Simulation summary

When rhombohedral molybdenum vanadium carbide Mo2VC2 in R-3m is calculated with r2SCAN meta-GGA, the volume is 11.0 Å³ per atom.

We ran r2SCAN+rVV10 on NaSnAs in P63mc and found that its volume is 26.7 Å³ per atom.

We ran DFT (PBEsol) on orthorhombic ZnCu2SiS4 in Pmn21 and found that its volume is 17.5 Å³ per atom. Experiment gives it a volume of 18.26 Å³/atom (296 K, diffraction).

We ran DFT (PBEsol) on orthorhombic Hf-Rh-Zn compound HfRh2Zn in Immm and found that its volume is 14.9 Å³ per atom.

When tetragonal Al2AsSb in P-4m2 (+1.2% (001) biaxial strain) is calculated with r2SCANh, the volume is 26.2 Å³ per atom.

We ran HSE06 hybrid DFT on orthorhombic SrCuO2 (2.5 GPa) and found that its volume is 13.9 Å³ per atom.

When triclinic BaSrB2S5 in P1 is calculated with SevenNet-0 (machine-learned potential), the volume is 27.7 Å³ per atom.

We ran optB88-vdW on monoclinic zirconium tin bromide ZrSnBr8 in P2 and found that its volume is 32.5 Å³ per atom.

We ran GFN1-xTB (tight binding) on Ga4AlPAs4 in R3m (-1.5% biaxial strain in the (0001) plane) and found that its volume is 22.8 Å³ per atom.

We ran r2SCAN meta-GGA on orthorhombic zirconium tin oxide ZrSn3O8 in Immm and found that its volume is 12.4 Å³ per atom.

We ran HSE06 hybrid DFT on tetragonal Ti-Nb-Pd-Pt compound Ti3NbPdPt in I4/mmm and found that its volume is 16.0 Å³ per atom.

We ran WC on cubic tantalum iridium silicide TaIrSi in F-43m and found that its volume is 17.2 Å³ per atom. Experimentally, TaIrSi (Pnma) has a volume of 14.64 Å³/atom (diffraction).

We ran DFT (PBEsol) on rhombohedral barium yttrium telluride BaYTe2 in R-3m and found that its volume is 33.6 Å³ per atom.

We ran vdW-DF3-opt1 on monoclinic Cu2HgSnSe3Te in Cm and found that its volume is 25.8 Å³ per atom.

We ran TM on Sn2GeSi in P-6m2 and found that its volume is 27.4 Å³ per atom.

When hexagonal cadmium oxide (CdO) in P63/mmc is calculated with PET-OMat-S (machine-learned potential), the volume is 16.1 Å³ per atom. Experimentally, CdO (Fm-3m) has a volume of 12.94 Å³/atom (diffraction).